Computed values

formula	symmetry	case	theory	remark	maximum zone-center phonon frequency (no LO-TO splitting) [cm^-1]	experimental value
CsCl-type CsAu	No. 221	uniaxial [001] strain of +2.4%, laterally clamped	PBE+D4	without LO-TO splitting	54	-
NaLaTi₂O₆ (sodium lanthanum titanium oxide)	No. 123	-	SevenNet-0 (machine-learned potential)	without LO-TO splitting	724	-
PtCu₃ intermetallic	No. 221	-	EAM (force field)	without LO-TO splitting	272	-
delafossite CuInO₂	No. 166	-	PET-OMAD-S (machine-learned potential)	without LO-TO splitting	651	highest zone-centre phonon = 678 cm⁻¹ (3-layer polytype, powder, Raman)
hexagonal close-packed Rh	-	[11-20] axis strained uniaxially by +2.4%	GFN1-xTB (tight binding)	without LO-TO splitting	187	-
trigonal Se	No. 154	uniaxial [1-100] strain of -4.5%, laterally clamped	PBE+D3(BJ)	without LO-TO splitting	205	unstrained Se (trigonal selenium, P3121): highest zone-centre phonon = 237 cm⁻¹ (single crystal, A1, Raman)
LaAgOSe	No. 156	-	DFT-PBEsol	without LO-TO splitting	296	-
CdZnSSe	No. 25	-	PBE+D3	without LO-TO splitting	270	-
La2FeMnO6	Fm-3m	-	PET-OMat-S (machine-learned potential)	without LO-TO splitting	619	-
B3 MgS	-	-	DFT-PBE	without LO-TO splitting	325	MgS (Fm-3m): highest zone-centre phonon = 240 cm⁻¹ (infrared spectroscopy)
zinc blende GaP	-	-	PET-MAD-S 1.6 (machine-learned potential)	without LO-TO splitting	349	highest zone-centre phonon = 364.2 cm⁻¹ (far-infrared ellipsometry)
PtAu₇ intermetallic	No. 225	-	PET-OMat-S (machine-learned potential)	without LO-TO splitting	148	-
ordered InSe₀.₇₅S₀.₂₅	No. 156	-	PET-MAD-S 1.6+D3(BJ) (machine-learned potential)	without LO-TO splitting	273	-
alpha-quartz SiO₂	-	biaxial ε∥ = -2%, (0001) plane	revPBE	without LO-TO splitting	1098	unstrained SiO2 (P3221): highest zone-centre phonon = 1157 cm⁻¹ (1.5 K, infrared reflectivity fit)
GaBN₂	No. 156	-	DFT-PBEsol	without LO-TO splitting	1050	-
fluorite-type CoSi2	Fm-3m	at 12 GPa	PET-OMat-S (machine-learned potential)	without LO-TO splitting	367	-
zinc blende GaN	-	-	PW91	without LO-TO splitting	516	highest zone-centre phonon = 552 cm⁻¹
MgSnO₃ (magnesium tin oxide)	No. 155	-	DFT-PBEsol	without LO-TO splitting	636	-
CSi₂O₆	No. 5	-	SevenNet-l3i5 (machine-learned potential)	without LO-TO splitting	1149	-
BiRuO3	R3c	-	MACE-MPA-0 (machine-learned potential)	without LO-TO splitting	466	-
FeNi2	I4/mmm	on the lattice of PtNi2	DFT-PBEsol	without LO-TO splitting	237	-
HgZn₂Pb intermetallic	No. 216	-	PET-OMat-S (machine-learned potential)	without LO-TO splitting	70	-
SnSiO4	Cmmm	-4.5% biaxial strain in the (100) plane	rigid-ion Morse (force field)	without LO-TO splitting	1038	-
B2 NiAl	Pm-3m	-	DFT-r2SCAN	without LO-TO splitting	311	-
ordered Sn₀.₃₇₅Si₀.₆₂₅	No. 6	-	DFT-PBE	without LO-TO splitting	445	-
GeSi₅	No. 51	at p = 3 GPa	DFT-PBE	without LO-TO splitting	509	-
BaPbSn2O6	P4/mmm	-	DFT-PBEsol	without LO-TO splitting	717	-
La₃Sc₃Zn₂C₂ (lanthanum scandium zinc carbide)	No. 115	-	PET-MAD-S 1.6 (machine-learned potential)	without LO-TO splitting	519	-
Na3As-type Rb₃Sb	-	[1-100] axis strained uniaxially by -4.5%	MACE-MPA-0 (machine-learned potential)	without LO-TO splitting	93	-
3C-AlN	-	biaxial ε∥ = -2%, (111) plane	DFT-PBE	without LO-TO splitting	672	AlN (F-43m): highest zone-centre phonon = 646 cm⁻¹ (film, infrared spectroscopic ellipsometry)
YInO₃ (yttrium indium oxide)	No. 161	-	DFT-PBEsol	without LO-TO splitting	578	YInO3 (P63cm): highest zone-centre phonon = 611 cm⁻¹ (powder, 295 K, Raman)
ZnSiN2	P3m1	-	DFT-PBE	without LO-TO splitting	988	-